DFT results

| formula | symmetry | case | functional | remark | result | lab value |
|---|---|---|---|---|---|---|
| trigonal Zn2NCl | P3m1, trigonal | +2% biaxial strain in the (0001) plane | LDA | - | lowest optical phonon frequency at Γ (imaginary shown as negative) 77.72 cm-1 | - |
| trigonal SnSi3 | P3m1, trigonal | +3.6% uniaxial strain along [1-100] | PBEsol | - | lowest optical phonon frequency at Γ (imaginary shown as negative) 64.15 cm-1 | - |
| tetragonal FeS | P4/nmm, tetragonal | +0.8% biaxial strain in the (001) plane | PBE+D3(BJ) | - | lowest optical phonon frequency at Γ (imaginary shown as negative) 252.3 cm-1 | - |
| Al3P2As | P3m1 | +1% uniaxial strain along [0001] | PBEsol | - | lowest optical phonon frequency at Γ (imaginary shown as negative) 75.14 cm-1; relative permittivity εr (electronic contribution, averaged over directions) 8.730 | - |
| cubic HfNF | F-43m, cubic | - | PET-MAD-S 1.6 (machine-learned potential) | - | lowest optical phonon frequency at Γ (imaginary shown as negative) 224.4 cm-1 | - |
| rhombohedral Hg2SeTe | R3m, rhombohedral | - | LDA | - | lowest optical phonon frequency at Γ (imaginary shown as negative) 19.65 cm-1 | - |
| TaS2 | - | two-dimensional structure, +3% biaxial strain in its plane | PET-OMat-S (machine-learned potential) | - | lowest optical phonon frequency at Γ (imaginary shown as negative) 186.5 cm-1 | - |
| 4H-SiC | - | +2% biaxial strain in the (0001) plane, other dimensions held | PBE | - | lowest optical phonon frequency at Γ (imaginary shown as negative) 190.5 cm-1; relative permittivity εr (electronic contribution, averaged over directions) 7.238 | unstrained SiC (4-layer polytype, P63mc): electronic permittivity 6.56 (in the basal plane, long-wavelength limit of Cauchy fit to measured indices) |
| ZrSi5Ge6 | Cm | - | SevenNet-l3i5 (machine-learned potential) | - | lowest optical phonon frequency at Γ (imaginary shown as negative) 59.97 cm-1 | - |
| trigonal Al2NP | P3m1, trigonal | +0.5% biaxial strain in the (0001) plane | PBEsol | - | lowest optical phonon frequency at Γ (imaginary shown as negative) 146.7 cm-1 | - |
| rhombohedral InPbSe | R-3m, rhombohedral | - | LDA | doubtful: it relaxed to a cell whose proportions differ from the given one's by over 8% | lowest optical phonon frequency at Γ (imaginary shown as negative) 21.66 cm-1 | - |
| trigonal In2AlAs3 | P3m1, trigonal | on the lattice of In2AlSb3 | MACE-MPA-0+D3(BJ) (machine-learned potential) | - | lowest optical phonon frequency at Γ (imaginary shown as negative) 28.40 cm-1 | - |
| glaserite-type K3NaSe2O8 | - | - | PBEsol | - | lowest optical phonon frequency at Γ (imaginary shown as negative) 19.52 cm-1; relative permittivity εr (electronic contribution, averaged over directions) 2.558; direction-averaged n(0) 1.599; Δn (ne − no) 0.020 | - |
| TaRuCo2 | P4/mmm | - | MACE-MPA-0 (machine-learned potential) | - | lowest optical phonon frequency at Γ (imaginary shown as negative) 89.75 cm-1 | - |
| InAuSb2 | R3m | - | PBE | - | lowest optical phonon frequency at Γ (imaginary shown as negative) 23.82 cm-1 | - |
| Li2CaI4 | P-42m | - | PBEsol | - | lowest optical phonon frequency at Γ (imaginary shown as negative) 34.11 cm-1 | - |
| trigonal PtS2 | P-3m1, trigonal | +2% biaxial strain in the (0001) plane, other dimensions held | rVV10 | - | lowest optical phonon frequency at Γ (imaginary shown as negative) 263.7 cm-1 | - |
| sinoite (Si2N2O) | - | +1% uniaxial strain along [001], other dimensions held | PBE | - | lowest optical phonon frequency at Γ (imaginary shown as negative) 167.9 cm-1; relative permittivity εr (electronic contribution, averaged over directions) 3.360; direction-averaged n(0) 1.833 | unstrained Si2N2O (sinoite, Cmc21): refractive index 1.74 (at 589 nm, least principal value) |
| Ge3Si | P-3m1 | +1.6% uniaxial strain along [0001] | RPBE | - | lowest optical phonon frequency at Γ (imaginary shown as negative) 55.55 cm-1 | - |
| In2B3NAs4 | R3m | - | PET-OMAD-S (machine-learned potential) | - | lowest optical phonon frequency at Γ (imaginary shown as negative) -33.15 cm-1 | - |
| tetragonal NaMgAs | P4/nmm, tetragonal | -1.2% biaxial strain in the (001) plane | PBE+D3(BJ) | - | lowest optical phonon frequency at Γ (imaginary shown as negative) 109.5 cm-1 | - |
| CsLiNb2S6 | R32 | - | MACE-MPA-0 (machine-learned potential) | - | lowest optical phonon frequency at Γ (imaginary shown as negative) -153.1 cm-1 | - |
| hexagonal Ru5Pt | P-6m2, hexagonal | - | PBE | - | lowest optical phonon frequency at Γ (imaginary shown as negative) 68.87 cm-1 | - |
| PbHgSeTe | R3m | - | PBE+D3(BJ) | - | lowest optical phonon frequency at Γ (imaginary shown as negative) 13.17 cm-1 | - |
| trigonal TiMoN2 | P-3m1, trigonal | at 15 GPa | MACE-MPA-0 (machine-learned potential) | - | lowest optical phonon frequency at Γ (imaginary shown as negative) 190.1 cm-1 | - |
| orthorhombic CrPbO4 | Cmmm, orthorhombic | - | MACE-MPA-0 (machine-learned potential) | - | lowest optical phonon frequency at Γ (imaginary shown as negative) 70.07 cm-1 | - |
| hexagonal Ag2O | - | +3% biaxial strain in the (0001) plane | LDA | - | lowest optical phonon frequency at Γ (imaginary shown as negative) 141.8 cm-1 | - |
| 2H delafossite CuGaO2 | - | - | PBEsol | - | lowest optical phonon frequency at Γ (imaginary shown as negative) 54.26 cm-1; relative permittivity εr (electronic contribution, averaged over directions) 5.931; direction-averaged n(0) 2.435 | - |
| trigonal HgZnS2 | P3m1, trigonal | +1.6% uniaxial strain along [0001], other dimensions held | Stillinger-Weber (force field) | - | lowest optical phonon frequency at Γ (imaginary shown as negative) 66.17 cm-1 | - |
| cubic Cs2TlNiF6 | Fm-3m, cubic | - | LDA | - | lowest optical phonon frequency at Γ (imaginary shown as negative) 74.55 cm-1 | - |
| BaSrNbZrO6 | Pmmm | - | MACE-MPA-0 (machine-learned potential) | - | lowest optical phonon frequency at Γ (imaginary shown as negative) -63.66 cm-1 | - |
| trigonal Cd2SeTe | P3m1, trigonal | - | PET-OMat-S (machine-learned potential) | - | lowest optical phonon frequency at Γ (imaginary shown as negative) 31.94 cm-1 | - |